[HSE] Co5Ti6 (Immm), on the lattice of Co5Al6: calculated bandgap energy = 0.00 eV
[GGA-PBEsol] orthorhombic ordered Ba0.5Sr0.5ZrO3 (Amm2, No. 38): average volume per atom = 14.4 A^3/atom
[HSE] ScPtNS (P4/mmm): near-Fermi-level density of states (DOS, window half-width ≈ 0.2 eV) = 0.169 states/eV per atom, average band velocity magnitude at EF = 14.13 10⁵ m/s
[r²SCAN] orthorhombic Sr2AuIn (Amm2, No. 38): bulk elastic modulus = 33 GPa
[GAM] rhombohedral Y5SeP4 (R-3m, No. 166), on the lattice of Sc5SeP4: near-Fermi-level density of states (DOS, window half-width ≈ 0.2 eV) = 0.164 states/eV per atom
[r²SCAN0] rhombohedral ZnHfO3 (R3c, No. 161): average volume per atom = 11.3 A^3/atom
[GGA-PBEsol] monoclinic NbPtS4 (P2/m, No. 10): near-Fermi-level density of states (DOS, window half-width ≈ 0.2 eV) = 0.583 states/eV per atom
[r²SCAN] S (P3221), +4.5% biaxial strain in the (11-20) plane, other dimensions held (remark: doubtful): electron effective mass m* = 0.70 m0
[r²SCAN] monoclinic PdV2S2Se4 (C2/m, No. 12) (remark: doubtful: it includes the strain energy of another functional's geometry): formation energy from the elements = -0.67 eV atom⁻¹
[HSE] CuAlS2 (R3m): average volume per atom = 16.6 A^3/atom [expt.: CuAlS2 (I-42d): volume 18.38 Å³/atom (diffraction)]
[DD-RSH-CAM] triclinic C2F6Hg2O6S2 (P-1, No. 2): calculated Eg^dir = 6.938 eV
[rev-vdW-DF2] C7H5As (Pc): electron effective mass m* = 2.05 m0
[HSE06+D3(BJ)] trigonal VPt3Se6Te2 (P3m1, No. 156), +2% uniaxial strain along [11-20]: maximum spin magnetic moment on a single atom = 1.935 μB
[r²SCAN+SOC] tetragonal Y2CuZn4Ga3 (P-4m2, No. 115), -1% biaxial strain in the (100) plane: average volume per atom = 17.3 A^3/atom
[r²SCAN] hexagonal Pd2AgCu2In (P-6m2, No. 187): near-Fermi-level density of states (DOS, window half-width ≈ 0.2 eV) = 0.339 states/eV per atom
[HSE] orthorhombic Li2AgSb (Amm2, No. 38), on the lattice of In2AgSb: calculated bandgap energy = 0.00 eV